laitakarite (Bi4Se3) / PET-OMAD-S (machine-learned potential) / formation energy: -0.3 eV atom⁻¹
Mg3Cu2In2 (R-3m) / GGA-PBEsol / c33: 79.56 GPa / c44: 24.87 GPa / Poisson's ratio (Voigt–Reuss–Hill average): 0.345 / aggregate compressional wave velocity VP: 4.057 km/s / vt (polycrystal): 1.974 km/s / Debye temperature from elastic wave velocities: 248.6 K
rhombohedral Ca2LaTaO6 (R-3, #148) / GGA-PBEsol / direction-averaged hole mass mh (harmonic mean): 2.768 mₑ / Voigt–Reuss–Hill shear modulus: 63.47 GPa / aggregate Young's modulus Y (VRH): 164.4 GPa / c11: 248.2 GPa / c12: 115.0 GPa
monoclinic CaCoF5 (C2/m, #12) / GGA-PBEsol / formation energy: -2.7 eV atom⁻¹
tetragonal Li3VO4 (I-42m, #121) / SCAN+rVV10 / calculated lowest direct bandgap: 4.478 eV [measured: Li3VO4 (Pmn21): optical gap 3.87 eV (single crystal, UV-visible transmission edge)]
TaCo (P4/mmm), on the lattice of TaPd / GGA-PBEsol / net magnetization: 0.0 μB/atom
tetragonal CuAlSeS (P-4, #81) / PET-MAD-S 1.6 (machine-learned potential) / Voigt–Reuss–Hill shear modulus: 31.25 GPa / aggregate Young's modulus Y (VRH): 82.17 GPa / c11: 98.43 GPa / c12: 60.60 GPa / c13: 61.73 GPa / c33: 100.3 GPa
trigonal Sn3S4Te2 (P3m1, #156), on the lattice of Mo3S4Te2 / r2SCAN+D3(BJ) / average nearest-neighbor distance ⟨dNN⟩: 2.723 Å / ⟨d⟩ from the Sn site to its 6 NNs: 2.735 Å
rhombohedral Cd3Hg4Se2Te5 (R3m, #160) / GGA-PBEsol / formation energy: -0.3 eV atom⁻¹
orthorhombic PtRh3Al (Imm2, #44) / GGA-PBEsol / lowest q = 0 optical phonon frequency ν_opt (minus sign if imaginary): 91.76 cm^-1
rhombohedral AuCN (R3m, #160) / r2SCAN+D3(BJ) / D_calc: 6.844 g/cc / average nearest-neighbor distance ⟨dNN⟩: 1.414 Å / c: 5.062 Å / ⟨d⟩ from the Au site to its 2 NNs: 1.949 Å [measured: AuCN (hexagonal, P6mm): density 7.2 g/cm³ (298 K)]
monoclinic NaZnI3 (C2/m, #12) / HSEsol / photon energy at which the absorption coefficient reaches 10 μm⁻¹: 3.895 eV / reflectivity at 589 nm: 12.86 % / index of refraction n for 589 nm light: 2.118 / imaginary part of the refractive index at 589 nm: 0.000 / index of refraction n for 193 nm light: 2.625 / imaginary part of the refractive index at 193 nm: 1.214
orthorhombic OsCo5Ga6 (Immm, #71) / r²SCAN / calculated bandgap energy: 0.0 eV
orthorhombic Sc3HfN4 (Cmmm, #65), -2% uniaxial strain along [001] / HSE / electronic density of states near the Fermi level (within about 0.2 eV): 0.113 states/eV per atom
rhombohedral Hf2MnNi3 (R-3m, #166) / PET-OMat-S (machine-learned potential) / lowest q = 0 optical phonon frequency ν_opt (minus sign if imaginary): 94.83 cm^-1
rhombohedral InGa3S4 (R3m, #160), at 8 GPa / r2SCAN+D3(BJ) / direction-averaged hole mass mh (harmonic mean): 0.376 mₑ
tetragonal K2TaNbO6 (P4/mmm, #123) / GGA-PBEsol / calculated lowest direct bandgap: 1.971 eV
trigonal CaZn5O6 (P3m1, #156) / r²SCAN / formation energy: -1.8 eV atom⁻¹
Cu3AgTiTe4 (I222), -2.4% biaxial strain in the (001) plane / GGA-PBEsol / direction-averaged hole mass mh (harmonic mean): 0.756 mₑ / strain-induced change in total energy: 7.130 meV per atom / average in-plane stress (σxx + σyy)/2 (tensile > 0): -1.968 GPa
triclinic Cd4Se2STe (P1, #1), P1 order with 80% unlike pairs / Stillinger-Weber (force field) / Voigt–Reuss–Hill shear modulus: 29.39 GPa / aggregate Young's modulus Y (VRH): 74.20 GPa / maximum phonon frequency at Γ (simulation cell): 347.7 cm^-1 / energy difference ΔE with respect to the Cm ordered configuration: -6.229 meV per atom / Poisson's ratio (Voigt–Reuss–Hill average): 0.263 / aggregate compressional wave velocity VP: 4.035 km/s
triclinic Cd4Hf3SnO12 (P-1, #2), -3% uniaxial strain along [001] / GGA-PBEsol / photon energy at which the absorption coefficient reaches 10 μm⁻¹: 3.720 eV / reflectivity at 589 nm: 16.75 % / index of refraction n for 589 nm light: 2.385 / imaginary part of the refractive index at 589 nm: 0.001 / index of refraction n for 193 nm light: 2.394 / imaginary part of the refractive index at 193 nm: 1.415
orthorhombic CdTeMoO6 (P21212, #18) / G0W0+BSE / ground-state direct-exciton binding energy: 0.922 eV / EX (lowest bright state): 3.969 eV / n at 589 nm including e–h interaction: 2.225
Mg4BiSe2Cl (I4/mmm) / PBEsol+D3 / CBM effective mass: 0.29 mₑ
orthorhombic Al4SiO4 (Cmc21, #36) / HSE / calculated lowest direct bandgap: 3.844 eV / median optical transition energy: 6.941 eV
rhombohedral YCo2NiGa4 (R-3m, #166), -0.5% uniaxial strain along [0001] / GGA-PBEsol / atomic volume: 15 Å3/atom
orthorhombic Lu2SSe2 (Imm2, #44) / r²SCAN / atomic volume: 27 Å3/atom
orthorhombic MgZn4O5 (Immm, #71), +2% biaxial strain in the (001) plane / GGA-PBEsol / atomic volume: 10 Å3/atom
hexagonal CsCuSe (P63/mmc, #194) / GGA-PBEsol / formation energy: -0.6 eV atom⁻¹
rhombohedral BaCO3 (R32, #155) / HSE / calculated lowest direct bandgap: 5.979 eV
tetragonal CdZn3Te4 (I-42m, #121) / PET-OMat-S (machine-learned potential) / B0: 41 GPa
hexagonal CrP2 (P63/mmc, #194) / PBEsol+DMFT / maximum PM-phase persistent d-shell moment: 0.049 μ_B / largest instantaneous d-shell magnetic moment: 1.913 μ_B
CaGe2P2 (R-3m), +1.6% biaxial strain in the (0001) plane / r²SCAN / atomic volume: 21 Å3/atom